DFT results

1. GdFeO3 (gadolinium ferrite) (space group No. 62): DFT-LDA K0 237 GPa [experiment: bulk modulus 182.9 GPa (orthorhombic perovskite, single crystal, high-pressure single-crystal X-ray diffraction)]
2. fluorite terbium(IV) oxide (space group No. 225), 4f electrons in the valence: revPBE mean atomic volume 12.8 A^3/atom [experiment: volume 11.85 Å³/atom (diffraction)]
3. Er (space group P63/mmc): r2SCAN meta-GGA K0 45 GPa [experiment: bulk modulus 41.1 GPa (298 K, isothermal)]
4. monoclinic chromic chloride: r2SCAN+D4 calculated direct gap Eg^dir 2.47 eV [experiment: optical gap 3.1 eV (monoclinic layered, optical transmission)]